* TaW2N3 in Amm2, no. 38, under biaxial strain of +1.5% in the (100) plane: PBEsol average volume per atom 10.5 Å³ per atom
* Ruddlesden–Popper Sr3Ir2O7 in Ccce, no. 68, -1% uniaxial strain parallel to [100]: r2SCAN (remark: doubtful) electronic density of states near the Fermi level (within about 0.4 eV) 0.513 states/eV per atom
* α-cristobalite SiO2 in P41212, -1% uniaxial strain along [001]: Tersoff (force field) average volume per atom 15.2 Å³ per atom; vs measured: unstrained SiO2 (P41212): volume 14.11 Å³/atom (10 K, diffraction)
* BaAl4 in I4/mmm, no. 139, -1.5% uniaxial strain parallel to [001]: r2SCAN average volume per atom 23.4 Å³ per atom
* MnPd3B2C2 in P-6m2, no. 187: SevenNet-l3i5 (machine-learned potential) average volume per atom 10.8 Å³ per atom
* Ru2CoNiSi8 in P2/m, no. 10: r2SCAN+rVV10 electronic density of states near the Fermi level (within about 0.4 eV) 0.344 states/eV per atom
* YPtSn in F-43m: PET-OMat-S (machine-learned potential) (remark: without LO-TO splitting) highest Γ-point phonon frequency 153 cm-1
* Sc3YAl2N6 in Cm, no. 8: PBEsol directionally averaged hole effective mass (harmonic mean) 0.645 m₀
* In7P5As2 in C2, C2 order with 48% unlike pairs: SCAN conduction-band effective mass 0.04 m₀
* ScGaAl2N4 in P4/mmm, no. 123: r2SCAN formation enthalpy -1.24 eV per atom
* Pb2CoZnO4 in P4/mmm, no. 123: MACE-MPA-0 (machine-learned potential) lowest zone-centre optic mode frequency (negative when imaginary) -92.48 cm-1
* MgSeO4 (magnesium selenate) in Cmcm, no. 63: r2SCAN0 calculated bandgap 6.21 eV
* ScNb2VB4 in P1, no. 1, P1-ordered, unlike-pair fraction 50%: SevenNet-0 (machine-learned potential) average volume per atom 11.3 Å³ per atom
* Ti2PdPtSi4 in Pm, on the lattice of Ti2PdNiSi4: PBEsol (remark: doubtful) electronic density of states near the Fermi level (within about 0.2 eV) 0.248 states/eV per atom
* Sn2GeSi in R3m, no. 160: GFN1-xTB (tight binding) Voigt–Reuss–Hill shear modulus 25.16 GPa, Young's modulus E in the Hill approximation 67.25 GPa, elastic constant C11 105.3 GPa, elastic constant C12 53.63 GPa, elastic constant C13 46.32 GPa, elastic constant C33 114.8 GPa
* IrPdSi2 in Pmn21, no. 31: r2SCAN+rVV10 electronic density of states near the Fermi level (within about 0.2 eV) 0.160 states/eV per atom
* TaNbN2 in Cm, -2% biaxial strain in the (010) plane: r2SCAN electronic density of states near the Fermi level (within about 0.4 eV) 0.474 states/eV per atom, strain energy 9.482 meV per atom, ⟨σ∥⟩ (tension positive) -5.389 GPa
* Mo2RhNiAl4 in R-3m, no. 166, at 12 GPa: PBE average volume per atom 13.3 Å³ per atom
* ReSSe in P63mc, no. 186, at 3 GPa: LDA (remark: doubtful: the k-mesh, or the interpolation on it, may be too coarse) electronic density of states near the Fermi level (within about 0.2 eV) 0.681 states/eV per atom
* SnSi3C4 in P-43m, no. 215, -3.6% uniaxial strain parallel to [111]: MACE-MPA-0 (machine-learned potential) average volume per atom 11.5 Å³ per atom
* In2Co3Ni3C2 in P-4m2, no. 115: PET-OMat-S (machine-learned potential) formation enthalpy -0.03 eV per atom
* PtGa4 in Ccce, no. 68: PET-MAD-S 1.6 (machine-learned potential) (remark: doubtful: it relaxed to a cell whose proportions differ from the given one's by over 8%) lowest zone-centre optic mode frequency (negative when imaginary) 70.30 cm-1
* SnSi7 in R3, no. 146, fixed GeSi7 cell: GFN1-xTB (tight binding) electronic density of states near the Fermi level (within about 0.2 eV) 0.144 states/eV per atom
* InGa5N5Sb in P3m1, no. 156: LDA average volume per atom 14.1 Å³ per atom
* Sb2S3, sheet, +1.6% uniaxial strain along a shortest lattice vector, other dimensions held: PBE electron affinity χ 5.32 eV
* In2Ga3AlN6 in Cm, no. 8, under biaxial strain of -0.75% in the (100) plane: MACE-MPA-0 (machine-learned potential) strain energy 1.550 meV per atom, ⟨σ∥⟩ (tension positive) -2.620 GPa
* EuBi3 in P4/mmm, -1.5% biaxial strain in the (001) plane: PBEsol electronic density of states near the Fermi level (within about 0.4 eV) 1.146 states/eV per atom, largest on-site spin moment 6.790 μ_B
* B11 TiAg in P4/nmm, at 6 GPa: EAM (force field) average volume per atom 16.8 Å³ per atom; vs measured: TiAg (P4/mmm) at ambient pressure: volume 17.17 Å³/atom (diffraction)
* ThAl in Cmcm, no. 63: PET-OMat-S (machine-learned potential) Voigt–Reuss–Hill shear modulus 26.37 GPa, Young's modulus E in the Hill approximation 70.15 GPa, Hill-averaged Poisson ratio 0.330, longitudinal sound velocity vl (polycrystalline) 3.598 km s⁻¹, transverse acoustic velocity vT in polycrystalline form 1.812 km s⁻¹, θD from the mean sound velocity 202.2 K
* Ge5Si in Imm2, no. 44, under biaxial strain of -0.75% in the (001) plane: GFN1-xTB (tight binding) lowest zone-centre optic mode frequency (negative when imaginary) 64.47 cm-1
* TiMo2 in Fmmm, no. 69: PBEsol average volume per atom 15.4 Å³ per atom
* RuNi2Si6 in I4/mmm, no. 139: SevenNet-l3i5 (machine-learned potential) lowest zone-centre optic mode frequency (negative when imaginary) 110.9 cm-1